Computed values

DFT (r2SCAN) gives Fe2Pd (Cmcm, No. 63) a maximum local magnetic moment of 3.16 μ_B, a Js of 1.87 T, a Fermi-level spin polarization magnitude of 62 % and a lowest energy among non-FM spin configurations, referenced to FM of 36 meV per magnetic atom. r2SCAN+U gives Ca3Al2Cr3O12 (Ia-3d) (remark: the magnetic order is undecided) a maximum local magnetic moment of 1.53 μ_B, a Js of 0.31 T and a lowest energy among non-FM spin configurations, referenced to FM of 0.0 meV per magnetic atom. DFT (r2SCAN) gives B6Mg2Mo (P6/mmm, No. 191) a maximum local magnetic moment of 0.47 μ_B, a Js of 0.00 T, a Fermi-level spin polarization magnitude of 0.00 % and a lowest energy among non-FM spin configurations, referenced to FM of -31.4 meV per magnetic atom. hybrid DFT (HSE06) gives CsF3Ni (Pm-3m, No. 221) a maximum local magnetic moment of 1.78 μ_B, a Js of 0.00 T and a lowest energy among non-FM spin configurations, referenced to FM of -46 meV per magnetic atom. In experiments on CsF3Ni (P63/mmc), the ordered moment is 2.26 μB (for Ni, neutron diffraction). In experiments on CsF3Ni (phase not stated), the saturation moment per atom is 0.12 μB (4.2 K, not the form ordering near 2.7 K). DFT (r2SCAN) gives AlCoFe4Si4 (R3m, No. 160) (remark: the magnetic order is undecided) a maximum local magnetic moment of 0.42 μ_B, a Js of 0.00 T, a Fermi-level spin polarization magnitude of 0.00 % and a lowest energy among non-FM spin configurations, referenced to FM of -2 meV per magnetic atom. DFT (r2SCAN) predicts that V3Si2N6 (R3m) (remark: the magnetic order is undecided) has a maximum local magnetic moment of 0.15 μ_B, a Js of 0.06 T, a Fermi-level spin polarization magnitude of 46 % and a lowest energy among non-FM spin configurations, referenced to FM of 0.0 meV per magnetic atom. DFT (r2SCAN) predicts that Sr7Ru3O13 (Pbam) (remark: the magnetic order is undecided) has a maximum local magnetic moment of 1.10 μ_B, a Js of 0.22 T, a Fermi-level spin polarization magnitude of 100 % and a lowest energy among non-FM spin configurations, referenced to FM of 0.0 meV per magnetic atom. r2SCAN+U predicts that BaCu3O4 (Cmmm, No. 65) has a maximum local magnetic moment of 0.62 μ_B and a Js of 0.00 T. DFT (r2SCAN) predicts that Ca2LiN2Ni (Pmmm, No. 47) (remark: the magnetic order is undecided) has a maximum local magnetic moment of 0.70 μ_B, a Js of 0.04 T, a Fermi-level spin polarization magnitude of 17 % and a lowest energy among non-FM spin configurations, referenced to FM of 0.0 meV per magnetic atom. DFT (r2SCAN) gives Mn2Al8C5 (R-3m) a maximum local magnetic moment of 4.01 μ_B, a Js of 0.00 T, a Fermi-level spin polarization magnitude of 0.00 % and a lowest energy among non-FM spin configurations, referenced to FM of -77 meV per magnetic atom. DFT-PBEsol gives HfZn2 (P63/mmc) (remark: the magnetic order is undecided) a maximum local magnetic moment of 0.18 μ_B, a Js of 0.00 T, a Fermi-level spin polarization magnitude of 0.00 % and a lowest energy among non-FM spin configurations, referenced to FM of -1 meV per magnetic atom. DFT (r2SCAN) gives NbTaV4 (F-43m, No. 216) a maximum local magnetic moment of 0.04 μ_B, a Js of 0.04 T and a Fermi-level spin polarization magnitude of 19 %. r2SCAN+U gives Cu3WO6 (Ia-3) a maximum local magnetic moment of 0.70 μ_B, a Js of 0.00 T and a lowest energy among non-FM spin configurations, referenced to FM of -6 meV per magnetic atom. DFT (r2SCAN) gives Al9C5Mn2N (P3m1, No. 156) a maximum local magnetic moment of 4.01 μ_B, a Js of 0.00 T, a Fermi-level spin polarization magnitude of 0.00 % and a lowest energy among non-FM spin configurations, referenced to FM of -81 meV per magnetic atom. DFT (r2SCAN) predicts that NbNiO6V (C2/m, No. 12) has a maximum local magnetic moment of 1.61 μ_B, a Js of 0.00 T and a lowest energy among non-FM spin configurations, referenced to FM of -9 meV per magnetic atom. DFT-PBEsol gives La2NiS2Se2 (I4/mmm, No. 139) (remark: the magnetic order is undecided) a maximum local magnetic moment of 0.32 μ_B, a Js of 0.00 T, a Fermi-level spin polarization magnitude of 0.00 % and a lowest energy among non-FM spin configurations, referenced to FM of -2 meV per magnetic atom.